α-FeSO4 (Cmcm): calculated and measured properties

Curie-Weiss temperature
- calculated, r2SCAN+U: -31 K
- calculated, r2SCAN+U fit to orders: -21 K
- expt.: -30.5 K (orthorhombic)

Néel temperature
- calculated, r2SCAN+U fit to orders, Monte Carlo: 19 K
- calculated, r2SCAN+U: 19 K
- expt.: 21 K (CrVO4 type)
- expt.: 23.5 K (α)

Formation energy
- calculated, the learned potential PET-OMATPES (at r2SCAN's structures), by a learned potential: -1.522 eV/atom
- calculated, hybrid DFT (HSE06): -1.569 eV/atom
- calculated, r2SCAN+U+rVV10: -1.631 eV/atom
- calculated, DFT-PBE: -1.231 eV/atom
- calculated, DFT (r2SCAN): -1.471 eV/atom
- calculated, r2SCAN+U: -1.642 eV/atom
- expt.: -932 kJ/mol, or -1.61 eV/atom (formation enthalpy, powder, 298.15 K, enthalpy of solution)

Density
- calculated, hybrid DFT (HSE06): 3.56 g/cm³
- calculated, DFT (r2SCAN): 3.65 g/cm³
- calculated, DFT-PBE: 3.47 g/cm³
- calculated, r2SCAN+U+rVV10: 3.69 g/cm³
- calculated, r2SCAN+U: 3.61 g/cm³
- expt.: 3.65 g/cm³ (α, CrVO4 type, powder, X-ray density)